TeS2 [P-3m1, No. 164], +1.5% biaxial strain in the (0001) plane by HSE06+D3(BJ) -> calculated VBM–CBM gap 0.40 eV
ZnInGaSe2STe [P1, No. 1] by HISS -> calculated VBM–CBM gap 2.51 eV
W3Pt6Co2Cu [Cmmm, No. 65] by optB88-vdW -> calculated VBM–CBM gap 0.00 eV
LaPdGaSn [R3m, No. 160] by HISS -> calculated VBM–CBM gap 0.00 eV
InPS4 [I-4, No. 82], +1.5% uniaxial strain along [001] by DD-RSH-CAM -> calculated VBM–CBM gap 4.00 eV; vs expt.: unstrained InPS4 (I-4): band gap = 3.44 eV
Na4BaP2 [R-3m, No. 166], on the lattice of Na4BaAs2 by AM05 -> calculated VBM–CBM gap 0.70 eV
La3As2Bi [P-3m1, No. 164], on the lattice of Y3As2Bi by HSE06 -> calculated VBM–CBM gap 0.00 eV
ordered GaP0.2Sb0.8 [Cm, No. 8] by HSE06 -> calculated VBM–CBM gap 0.78 eV
L21 TaCo2Al, -2.25% biaxial strain in the (001) plane, other dimensions held by HSE06 -> calculated VBM–CBM gap 0.00 eV
ZnAl4As4Se [R3m, No. 160] by GW (G₀W₀@r2SCAN) -> calculated VBM–CBM gap 2.32 eV
ordered Mg0.25Cd0.75Se0.25Te0.75 [Pmm2, No. 25], -1% uniaxial strain along [010] by HSE06 -> calculated VBM–CBM gap 1.69 eV
Zr2As [I4/mmm, No. 139], +1% uniaxial strain along [001] by mTASK -> calculated VBM–CBM gap 0.00 eV